Within DFT (PBEsol), alpha-BeSO₄ (at 3 GPa) is found to have a cell parameter a of 4.339 Å, a cell length c of 6.915 Å, a density ρ of 2.680 g/cm³, an average nearest-neighbor distance of 1.502 Å, a shortest O–neighbor distance in the first coordination shell of 1.480 Å and a first-shell O bond distance (max.) of 1.612 Å. Experiment gives BeSO4 (I-4) at ambient pressure a = 4.49, c = 6.9 Å (diffraction). Experiment gives BeSO4 (tetragonal, I-4) at ambient pressure a density of 2.5 g/cm³ (298 K).
Within DFT (r2SCAN), Mg₂PtAg (Fm3̄m) is found to have a cell parameter a of 6.420 Å, a density ρ of 8.824 g/cm³ and an average nearest-neighbor distance of 2.780 Å.
θ-TaN (P6̄m2) was studied in DFT (r2SCAN), where its cell parameter a equals 2.940 Å, its cell length c equals 2.889 Å, its density ρ equals 14.97 g/cm³, its average nearest-neighbor distance equals 2.229 Å and its average bond length from Ta to its 6 closest atoms equals 2.229 Å. Experimentally, it has a = 2.94, c = 2.89 Å (single crystal, single-crystal XRD). Experimentally, TaN (phase not stated) has a density of 14.1 g/cm³ (X-ray density).
ZrTi₃Te₈ (R3̄m) (-1% axial strain in the [11̄00] direction) was studied in r2SCAN+D3(BJ), where its cell parameter a equals 7.577 Å, its cell length c equals 20.75 Å, its density ρ equals 6.027 g/cm³, its average nearest-neighbor distance equals 2.781 Å, its shortest Te–neighbor distance in the first coordination shell equals 2.767 Å and its first-shell Te bond distance (max.) equals 2.864 Å.
Within DFT (r2SCAN), Ba₂ZrSnO₆ (Fm3̄m) (at 6 GPa) is found to have a cell parameter a of 8.243 Å, a density ρ of 6.886 g/cm³, an average nearest-neighbor distance of 2.224 Å, a shortest O–neighbor distance in the first coordination shell of 2.049 Å, a first-shell O bond distance (max.) of 2.072 Å and a (V − V_0)/V_0 of -3.357 %.
Within DFT (r2SCAN), Ca₂Co₃Au (R3̄m) is found to have a cell parameter a of 5.053 Å, a cell length c of 13.93 Å, a density ρ of 7.339 g/cm³ and an average nearest-neighbor distance of 2.717 Å.
Within DFT (r2SCAN), RbCrF₆ (R3̄) ((0001) plane strained biaxially by -2.4%) is found to have a cell parameter a of 7.278 Å, a cell length c of 7.518 Å, a density ρ of 3.632 g/cm³, an average nearest-neighbor distance of 1.904 Å, a shortest F–neighbor distance in the first coordination shell of 1.767 Å and a first-shell F bond distance (max.) of 1.767 Å.
Within DFT (r2SCAN), NiCu₂In₄ (R3̄m) ((0001) plane strained biaxially by +2%) is found to have a cell parameter a of 4.310 Å, a cell length c of 25.53 Å, a density ρ of 7.826 g/cm³, an average nearest-neighbor distance of 2.559 Å, a shortest Cu–neighbor distance in the first coordination shell of 2.387 Å and a first-shell Cu bond distance (max.) of 2.808 Å.
Within DFT (r2SCAN), ZrAu (Pmma) is found to have a cell parameter a of 4.943 Å, a b-axis lattice constant of 3.046 Å, a cell length c of 5.177 Å, a density ρ of 12.28 g/cm³ and an average nearest-neighbor distance of 2.932 Å.
Within r2SCAN+D3(BJ), Ta₆Te₃S (Amm2) (-3% axial strain in the [010] direction) is found to have a cell parameter a of 4.851 Å, a b-axis lattice constant of 4.681 Å, a cell length c of 18.63 Å, a density ρ of 11.78 g/cm³, an average nearest-neighbor distance of 2.712 Å and a shortest S–neighbor distance in the first coordination shell of 2.530 Å.
Within DFT (r2SCAN), CoNi₃Ga₄Ge₄ (I4̄2m) (-2.4% axial strain in the [110] direction) is found to have a cell parameter a of 5.578 Å, a cell length c of 10.94 Å, a density ρ of 7.850 g/cm³, an average nearest-neighbor distance of 2.442 Å, a shortest Ni–neighbor distance in the first coordination shell of 2.429 Å and a first-shell Ni bond distance (max.) of 2.789 Å.
orthorhombic ZrMo₂O₈ ((001) plane strained biaxially by -1.6%) was studied in DFT (r2SCAN), where its cell parameter a equals 5.814 Å, its b-axis lattice constant equals 7.223 Å, its cell length c equals 9.306 Å, its density ρ equals 3.494 g/cm³, its average nearest-neighbor distance equals 1.781 Å and its shortest O–neighbor distance in the first coordination shell equals 1.693 Å. In the lab, ZrMo2O8 (Pmn21) shows a = 5.88, b = 7.316, c = 9.139 Å (295 K, time-of-flight neutron powder diffraction, on the paper's own axes). In the lab, unstrained ZrMo2O8 (monoclinic, C2/c) shows a density of 4.771 g/cm³ (powder, X-ray density, X-ray diffraction).